Q: What does DFT-r2SCAN give for Ca2N in R-3m?
A: The lattice constant a is 3.602 Å and the lattice constant c is 19.31 Å.
Experimentally, Ca2N (R-3m) has a = 3.638 Å (anti-CdCl2 type).

Task: estimate the DFT-PBE result for Ta at the Ti position (Ta_Ti) in TiSe2O6 in P2_1/c (1 out of 4).
Answer: lattice constant a 4.944 Å, lattice constant b 8.547 Å, lattice constant c 7.134 Å, mean distance from the doped site to its 6 nearest neighbours 1.988 Å and change in volume per atom 1.655 %

Q: What does DFT-PBEsol give for TiHfCSi in Pmn2_1?
A: The lattice constant a is 3.040 Å, the lattice constant b is 6.955 Å and the lattice constant c is 5.093 Å.

Q: What does PBE+D3(BJ) give for Sb at the Sn position (Sb_Sn) in PtSnS4 in P-3m1 (+2% (0001) epitaxial strain, dopant fraction 1/4)?
A: The lattice constant a is 3.687 Å, the lattice constant c is 10.30 Å, the mean distance from the doped site to its 6 nearest neighbours is 2.642 Å and the change in volume per atom is -0.195 %.

Q: What does DFT-PBEsol give for In5N2P2As in I-4m2?
A: The lattice constant a is 3.944 Å and the lattice constant c is 27.58 Å.

Task: estimate the DFT-PBEsol result for O at the N position (O_N) in WC-type TaN (dopant: O, 12.5%).
Answer: lattice constant a 2.926 Å, lattice constant c 2.883 Å, mean distance from the doped site to its 6 nearest neighbours 2.241 Å and change in volume per atom 0.299 %

Task: estimate the DFT (LDA) result for S at the As position (S_As) in Al5P4As in R3m (1 out of 4).
Answer: lattice constant a 3.869 Å, lattice constant c 47.19 Å, mean distance from the doped site to its 4 nearest neighbours 2.413 Å and change in volume per atom -1.040 %

Task: estimate the PBE+D3(BJ) result for As at the S position (As_S) (site 1 of 2) in WSeS in P-6m2 (1 out of 12).
Answer: lattice constant a 3.222 Å, lattice constant c 24.82 Å, mean distance from the doped site to its 3 nearest neighbours 2.537 Å and change in volume per atom 0.045 %

Task: estimate the DFT-PBEsol result for α-WO3 in P4/ncc.
Answer: lattice constant a 5.272 Å, lattice constant c 7.832 Å, density 7.074 g/cm³, mean distance to the nearest neighbour 1.837 Å and shortest distance between two atoms 1.772 Å
Experimentally, it has a = 5.288, c = 7.863 Å (diffraction). Experimentally, WO3 (P21/c) has a density of 7.16 g/cm³ (crystalline, approximate).

Q: What does DFT-r2SCAN give for O at the C position (O_C) in InZrMgC in P-6m2 (1 out of 8)?
A: The lattice constant a is 3.372 Å, the lattice constant c is 14.79 Å, the mean distance from the doped site to its 6 nearest neighbours is 2.342 Å and the change in volume per atom is -1.018 %.

Task: estimate the DFT-PBE result for Sc substituting for Ca in Li4CaCdGe2 in R-3m (1 in 4).
Answer: lattice constant a 4.588 Å, lattice constant c 23.23 Å, mean distance from the doped site to its 14 nearest neighbours 2.997 Å and change in volume per atom -1.438 %

Task: estimate the DFT-PBEsol result for SiGe7 in P3m1.
Answer: lattice constant a 3.993 Å and lattice constant c 13.05 Å